- Rb₂TiF₅ (Immm, No. 71): HSE largest on-site spin moment 0.906 μ_B
- Ti₃Se (Pm-3n, No. 223): GGA-PBEsol B0 125 GPa
- Y₃Sc₄AlN₈ (P2, No. 3), neutral Y vacancy (site 2 of 3), 32-atom cell, from the pure elements: PET-OMat-S (machine-learned potential) ΔEf 7.72 eV
- ZrPtS3Te (P3m1), neutral Zr vacancy, 24-atom cell: rVV10 electronic DOS in a window of about ±0.4 eV centered on the Fermi energy 0.538 states/eV per atom
- IrRhP₄ (Pc, No. 7): r²SCAN enthalpy of formation -0.79 eV atom⁻¹
- ZrSi2O6 (C2/c): GGA-PBEsol lowest optical-branch frequency at the BZ center (negative for an imaginary mode) 88.40 cm-1
- gamma-TiAl (P4/mmm, No. 123), Fe-for-Al substitution, 25% Fe: HSE degree of spin polarisation around EF 13.55 %, net spin magnetic moment per cell 1.059 μ_B, largest on-site spin moment 3.189 μ_B
- Sc₄Zr₂Al₂SiC (I4/mmm, No. 139): LDA atomic volume 19.9 Å^3/atom
- Mn5B3 (Fmmm), neutral B vacancy (9-fold site), 32-atom cell, Mn-rich: GGA-PBEsol (remark: doubtful: it relaxed to a cell whose proportions differ from the given one's by over 8%) ΔEf 0.73 eV
- Cs₂Rb₂HgBi₂ (R-3m, No. 166), (11-20) surface plane, 6.4 Å film: HSE mean NN distance 3.289 Å, distance between the top and bottom atomic planes of the slab 3.610 Å, smallest interatomic separation 2.765 Å
- Zr2Pd2Ag2InAl (P-4m2), neutral Al-on-In antisite, 32-atom cell: r²SCAN+SOC electronic DOS in a window of about ±0.4 eV centered on the Fermi energy 0.405 states/eV per atom
- ZrFe₂Zn₂₀ (Fd-3m, No. 227): WC atomic volume 13.8 Å^3/atom
- Hf₄ZnGa (P4/mcc, No. 124): GGA-PBEsol enthalpy of formation -0.28 eV atom⁻¹
- Hf₂VSnS₈ (P2/m, No. 10), freestanding sheet, 1 layer: HISS calculated band gap Eg 1.37 eV
- SrHfO₃ (R-3c, No. 167), Nb-for-Hf substitution, 1 in 6: HSE calculated maximum bandgap in the neighbourhood of the Fermi energy 3.305 eV, calculated energy gap between occupied and unoccupied states 1.168 eV, net spin magnetic moment per cell 1 μ_B, largest on-site spin moment 0.537 μ_B; vs experiment: undoped SrHfO3 (cubic perovskite, Pm-3m): band gap = 6.1 eV
- Ta3V3FeIr (R3): GGA-PBEsol longitudinal wave speed cL in a polycrystal 5.432 km s⁻¹, vt (polycrystal) 2.929 km s⁻¹, elastic Debye temperature θD 398.8 K
- CrF5 (Pbcm): r²SCAN+rVV10 enthalpy of formation -2.44 eV atom⁻¹; vs experiment: formation enthalpy = -1244 kJ/mol (give or take 0.021, at 298 K, from gas-phase and heterogeneous equilibria)
- Nb8Ir (Fmmm), (010) surface, 9.7 Å film: LDA workfunction 3.58 eV
- Pb₅CdSe₃Te₃ (Pmm2, No. 25), Al-for-Pb substitution (site 3 of 5), 1 in 10: optPBE-vdW (remark: doubtful: it includes the strain energy of another functional's geometry) energy of substitution 0.39 eV
- Cr₃Au₅ (Cmmm, No. 65), Cu-for-Cr substitution (8-fold site), 16.7% Cu: r²SCAN (remark: not the ground state) electronic DOS in a window of about ±0.4 eV centered on the Fermi energy 0.485 states/eV per atom, degree of spin polarisation around EF 34.78 %, net spin magnetic moment per cell 21.66 μ_B, largest on-site spin moment 3.978 μ_B
- SrV3O8 (C2/m): r²SCAN+rVV10 electronic DOS in a window of about ±0.4 eV centered on the Fermi energy 0.139 states/eV per atom, degree of spin polarisation around EF 97.82 %, largest on-site spin moment 0.789 μ_B
- BiAs7Se12 (Pm): HSE calculated band gap Eg 1.17 eV
- Hf2In5, (100) film, about 10 Å thick, with Zn for the outermost In: GGA-PBEsol electronic DOS in a window of about ±0.2 eV centered on the Fermi energy 0.760 states/eV per atom
- Ni₅AlS₂ (I4/mmm, No. 139): r²SCAN+rVV10 a-axis length 3.511 Å, c-axis length 17.32 Å, density ρ 5.981 g/cm³, mean NN distance 2.253 Å, mean nearest-neighbour (NN) distance of sulfur for a coordination number of 4 2.177 Å